## zirconium orthosilicate (Cmmm)
DFT (LDA) results
calculated bandgap energy: 1.28 eV
experiment: ZrSiO4 (phase not stated): band gap = 6.5 eV

## TaBiV2O10 (tantalum bismuth vanadium oxide) (Pm)
DFT (LDA) results
calculated bandgap energy: 0.00 eV

## AlBN2 (Pmm2), at 2 GPa
HSE06@PBE results
calculated bandgap energy: 3.72 eV

## ordered CdSnAs0.5P1.5 (P1)
HSE03 results
calculated bandgap energy: 0.77 eV

## ordered Ge0.5Si5.5C (R3m)
TPSS results
calculated bandgap energy: 0.00 eV

## ordered W0.5Mo0.5SeTe (P-6m2)
PBE+D3(BJ) results
calculated bandgap energy: 0.55 eV

## D019 Fe3Ga (P63/mmc)
DFT-PBE results
calculated bandgap energy: 0.00 eV

## beta-Si3N4 (P63/m), +2.4% biaxial strain in the (0001) plane
r2SCAN+rVV10 results
calculated bandgap energy: 4.79 eV
experiment: unstrained Si3N4 (amorphous): band gap = 5.0 eV (approximate value)

## TiPtSi (titanium platinum silicide) (F-43m)
DFT-HSE06 results
calculated bandgap energy: 1.71 eV

## ordered W0.5Mo0.5S2 (P-6m2)
DFT-PBE results
calculated bandgap energy: 0.92 eV
experiment: W0.5Mo0.5S2 (alloy, P63/mmc): band gap = 1.4 eV (photoluminescence at ambient conditions)

## CsRbMnH6 (cesium rubidium manganese hydride) (F-43m)
SCAN results
calculated bandgap energy: 3.50 eV

## antimony oxybromide, nanosheet
DFT-HSE06 results
calculated bandgap energy: 2.57 eV